3C-silicon carbide, gallium dopant on a silicon site, substituted fraction x = 1/27 | PBEsol | lattice constant a 4.379 Å | mean distance from the doped site to its 4 nearest neighbours 2.015 Å | change in volume per atom 0.825 %
Rh2CoNi2Al5 (C2/m, no. 12) | PBEsol | lattice constant a 12.05 Å | lattice constant b 4.160 Å | lattice constant c 5.054 Å | density 6.980 g/cm³ | mean distance to the nearest neighbour 2.476 Å | β of the conventional cell 103.9 °
wurtzite zinc selenide (P63mc, no. 186), chlorine dopant on a selenium site, substituted fraction x = 1/18 | PBEsol | lattice constant a 4.004 Å | lattice constant c 6.554 Å | mean distance from the doped site to its 4 nearest neighbours 2.571 Å | change in volume per atom 1.290 %
RuAsP (Pmn21) | PBEsol | lattice constant a 2.912 Å | lattice constant b 6.030 Å | lattice constant c 5.265 Å
beta′-molybdenum(VI) oxide, tungsten dopant on a molybdenum site (site 2 of 2), substituted fraction x = 1/8 | PBEsol | lattice constant a 7.345 Å | lattice constant b 7.589 Å | lattice constant c 10.71 Å | mean distance from the doped site to its 6 nearest neighbours 1.934 Å | change in volume per atom -0.076 %
TlSe-type thallium indium ditelluride, magnesium dopant on a thallium site, substituted fraction x = 1/8 | PBE | lattice constant a 8.676 Å | lattice constant c 7.323 Å | mean distance from the doped site to its 10 nearest neighbours 3.534 Å | change in volume per atom -0.397 %
ordered Si2.25Ge0.75N4 (P1, no. 1), oxygen dopant on a nitrogen site (site 3 of 16), substituted fraction x = 1/16 | LDA | lattice constant a 5.671 Å | lattice constant b 7.872 Å | lattice constant c 7.949 Å | mean distance from the doped site to its 3 nearest neighbours 1.816 Å | change in volume per atom 1.297 %
Nb3CN2 (C2/m, no. 12) | PBEsol | lattice constant a 10.35 Å | lattice constant b 3.109 Å | lattice constant c 8.823 Å | density 8.238 g/cm³ | mean distance to the nearest neighbour 2.177 Å | β of the conventional cell 115.1 °
thallium bismuth selenide (R-3m, no. 166) | PBE | lattice constant a 4.317 Å | lattice constant c 22.91 Å | density 7.697 g/cm³ | mean distance to the nearest neighbour 3.068 Å | shortest distance between two atoms 2.990 Å; vs observed: a = 4.24, c = 22.33 Å (rhombohedral)
nickel orthosilicate spinel, antimony dopant on a silicon site, substituted fraction x = 1/4 | PBEsol | lattice constant a 8.166 Å | mean distance from the doped site to its 4 nearest neighbours 2.003 Å | change in volume per atom 5.475 %
ordered InTe0.5Se0.5 (R3m, no. 160) | PBE+D3(BJ) | lattice constant a 4.174 Å | lattice constant c 25.36 Å | density 5.679 g/cm³ | mean distance to the nearest neighbour 2.747 Å | mean spacing of the layers 8.453 Å
Co3Pt2Al (P2/m), Zn substituting for Pt (site 1 of 3), 25% Zn | PBE | lattice constant a 5.786 Å | lattice constant b 3.733 Å | lattice constant c 7.432 Å | mean distance from the doped site to its 12 nearest neighbours 2.608 Å | change in volume per atom -1.668 %
NiAl (P213) | PBE | lattice constant a 4.628 Å | density 5.739 g/cm³ | mean distance to the nearest neighbour 2.416 Å | shortest distance between two atoms 2.416 Å; vs observed: NiAl (Pm-3m): density = 5.86 g/cm³
VCo2Sn (Fm-3m, no. 225) | PBE | lattice constant a 6.021 Å; vs observed: a = 5.98 Å
InAl5N6 (Cm, no. 8), magnesium dopant on an aluminum site (site 5 of 5), substituted fraction x = 1/15 | r²SCAN | lattice constant a 11.69 Å | lattice constant b 3.172 Å | lattice constant c 7.556 Å | mean distance from the doped site to its 4 nearest neighbours 2.064 Å | change in volume per atom 1.160 %
TiBrCl (P4/nmm, no. 129) | LDA | lattice constant a 4.410 Å | lattice constant c 6.215 Å